At the DFT-LDA level, tetragonal BaCu2O2 (I41/amd, #141) (+2% uniaxial strain along [100]) shows a calculated smallest direct gap of 1.268 eV. According to HSE06 hybrid DFT, orthorhombic Ba2ZnBi2 (Ibam, #72) has a calculated smallest direct gap of 0.866 eV. At the GGA-PBEsol level, orthorhombic ordered Hf0.5Zr0.5Mo3N4 (Fmmm, #69) shows a density of states within about 0.4 eV of the Fermi level of 0.568 states/eV per atom. According to GGA-PBEsol, orthorhombic Au2In3Sb2 (Fmm2, #42) (at 6 GPa) has a lattice constant a of 4.582 Å, a lattice constant b of 4.574 Å, a lattice constant c of 28.24 Å, a density of 11.02 g/cm³, a mean distance to the nearest neighbour of 2.950 Å and a shortest distance from Au to its first shell of neighbours of 2.889 Å. According to GGA-PBEsol, Ta2Pd2AlIn (P-4m2) (remark: doubtful: the gap is so narrow that the bands may be inverted) has an electron effective mass of 0.25 electron masses. According to HSE06+BSE, orthorhombic LuTaO4 (Cmc21, #36) (+3% uniaxial strain along [001]) (remark: doubtful) has a binding energy of the lowest direct exciton of 0.482 eV, an energy of the lowest bright exciton of 4.860 eV and a refractive index at 589 nm with excitons of 2.194. According to GGA-PBEsol, tetragonal MnPt7 (I4/mmm, #139) has a lattice constant a of 3.890 Å, a lattice constant c of 15.60 Å, a density of 19.98 g/cm³, a mean distance to the nearest neighbour of 2.724 Å, a shortest distance from Mn to its first shell of neighbours of 2.714 Å and a longest distance from Mn to its first shell of neighbours of 2.751 Å. In experiments on unstrained ScVO4 (I41/amd), the volume is 11.79 Å³/atom (296 K, diffraction). At the vdW-DF3-opt2 level, zircon-type ScVO4 (-1.2% uniaxial strain along [001]) shows a volume of 11.7 Å³ per atom. At the PBEsol+DMFT level, rhombohedral CoPdO3 (R-3, #148) shows a calculated band gap of 0.00 eV. Experimentally, C18H10Cl2O2S2 (P-1) at ambient pressure has an optical gap of 2.08 eV (295 K, optical spectroscopy). At the rev-vdW-DF2 level, triclinic C18H10Cl2O2S2 (P-1, #2) (at 4.5 GPa) shows a calculated smallest direct gap of 1.129 eV. At the LDA (VWN) level, ReTe2 (P-6m2) shows a density of states within about 0.2 eV of the Fermi level of 0.790 states/eV per atom. According to r2SCAN meta-GGA, Ge6Se5Te (C2/m) (at 0.5 GPa) has a volume of 23.4 Å³ per atom. At the mBEEF level, monoclinic Sr4Tl2Ge2BiAs (Pm, #6) shows a density of states within about 0.2 eV of the Fermi level of 0.127 states/eV per atom. At the SevenNet-0 (machine-learned potential) level, Sr4AuCd3 (Pmm2) (remark: without LO-TO splitting) shows a highest zone-center phonon of 99 cm⁻¹. At the GGA-PBEsol level, Ca2LuSbO6 (C2/m) shows a calculated smallest direct gap of 3.610 eV. According to GGA-PBEsol, CsTaCl6 (F-43m) has a shear modulus (Hill average) of 2.10 GPa, a Young's modulus (Hill average) of 5.59 GPa, an elastic constant C11 of 7.39 GPa, an elastic constant C12 of 4.72 GPa and an elastic constant C44 of 2.84 GPa. When unstrained TiSe2 (hexagonal, P-3m1) is measured, the density is 5.26 g/cm³. At the r2SCAN+D3(BJ) level, rhombohedral TiSe2 (R-3m, #166) (+2.4% biaxial strain in the (0001) plane) shows a lattice constant a of 3.620 Å, a lattice constant c of 18.44 Å, a density of 4.899 g/cm³, a mean distance to the nearest neighbour of 2.566 Å, a shortest distance from Se to its first shell of neighbours of 2.566 Å and a longest distance from Se to its first shell of neighbours of 2.566 Å. When P2S3 (phase not stated) is measured, the formation enthalpy is -80 kJ/mol. At the DFT-LDA level, P2S3 (Pnma) (remark: doubtful: it includes the strain energy of another functional's geometry) shows a formation energy of -0.17 eV per atom. According to HSE06 hybrid DFT, Pt3AgCu4 (Pmm2) (-1% uniaxial strain along [010]) has a calculated band gap of 0.00 eV. According to PET-OMat-S (machine-learned potential), orthorhombic MoAs2 (Cmc21, #36) (-1% biaxial strain in the (001) plane) has an energy relative to the unstrained cell of 2.843 meV/atom and a mean in-plane stress, positive in tension of -2.733 GPa. According to PBEsol+SOC, orthorhombic VAg2 (Immm, #71) (remark: not the ground state; doubtful) has a density of states within about 0.2 eV of the Fermi level of 1.143 states/eV per atom. At the HSEsol level, NiCu2Al4 (Cmmm) shows a volume of 13.5 Å³ per atom. According to MEAM (force field), cubic WNi7 (Fm-3m, #225) (+1.6% uniaxial strain along [111]) has a volume of 11.5 Å³ per atom. At the MACE-MPA-0 (machine-learned potential) level, Mg5Y (P6/mmm) shows an energy relative to the Cmmm structure of 61.29 meV/atom. According to PBE0-1/3, trigonal ordered In0.5Ga0.5P0.5Sb0.5 (P3m1, #156) has a volume of 26.8 Å³ per atom. At the HSE06 hybrid DFT level, PtCuPTe2 (Cmc21) shows a calculated band gap of 0.00 eV. According to HSE06 hybrid DFT, CuIr7 (Fm-3m) has a density of states within about 0.4 eV of the Fermi level of 0.842 states/eV per atom. At the PBEsol+DMFT level, tetragonal Ta4VFe3 (I4/mmm, #139) shows a largest lasting moment of a d shell in the paramagnet of 0.752 μB, a largest instantaneous moment of a d shell of 1.811 μB and a mass enhancement of the quasiparticles of 1.704. At the mBEEF level, Ta2MoGa2 (P4/mbm) shows a density of states within about 0.2 eV of the Fermi level of 0.289 states/eV per atom. At the GGA-PBEsol level, monoclinic Rb2Si2Se5 (C2/c, #15) (-3.6% biaxial strain in the (001) plane, other dimensions held) shows a calculated smallest direct gap of 2.473 eV. At the r2SCAN meta-GGA level, Fe5Mn3 (I4/mmm) shows a density of 7.829 g/cm³, a mean distance to the nearest neighbour of 2.461 Å, a lattice constant a of 4.014 Å, a lattice constant c of 11.69 Å and a mean distance from the Mn site to its 8 nearest neighbours of 2.473 Å. According to HISS, tetragonal Pt2Ni2Ru3Rh (I4mm, #107) has a volume of 13.0 Å³ per atom.